DFT results

We ran r²SCAN on the (102) surface of YBiO [P4/nmm] and found that its surface energy per unit area is 0.43 J/m^2.
We ran r2SCAN+rVV10 on monoclinic Al2 Te5 [C2/c] and found that its enthalpy of formation is -0.37 eV/atom.
We ran r²SCAN on Cs2Na10Pt13Cu10 [C2/m] and found that its bulk modulus K is 37 GPa.
We ran evGW0 on hexagonal Ga1 In1 S3 [P6_1] and found that its theoretical energy band gap is 3.66 eV. When it is measured, the band gap is 2.73 eV (imaging spectroscopic ellipsometry).
When tetragonal Gd2 Na1 O2 [I4/mmm] is calculated with r2SCAN+rVV10, the bulk modulus K is 29 GPa.
We ran r²SCAN on Bi12SiO20 [I23] and found that its mass per unit volume is 9.08 g/cm^3, its E_compound − E_competing phases is -13 meV atom⁻¹ and its cohesive energy per atom is 4.16 eV/atom. When it is measured, the density is 9.14 g/cm³.
We ran r²SCAN on tetragonal Ir1 Os1 [P4/nmm] and found that its mass per unit volume is 22.49 g/cm^3, its E_compound − E_competing phases is 48 meV atom⁻¹, its cohesive energy per atom is 7.59 eV/atom and its density of states at the Fermi level is 0.75 per eV per atom.
When Ba3As14 [R-3m] is calculated with r²SCAN, the theoretical energy band gap is 1.66 eV.
When cubic Al1 Mg2 Rh4 V1 [Fd-3m] is calculated with r²SCAN, the average volume per atom is 13.8 Å3/atom.
We ran r²SCAN on tetragonal Co5 Fe1 Si2 [P4/mmm] and found that its magnetic moment per atom is 1.22 μB per atom.
We ran r²SCAN on trigonal As1 S36 Ti19 [P-3m1] and found that its area fraction of the dominant facet family in the Wulff shape is 70 %, its equilibrium crystal shape (ECS) flatness is 7.2, its equilibrium crystal shape (ECS) elongation is 1 and its E_f of a 5 nm nanoparticle is -1.432 eV/atom.
When monoclinic Na5 Sb1 Se8 W1 [C2] is calculated with r²SCAN, the magnetic moment per atom is 0.00 μB per atom.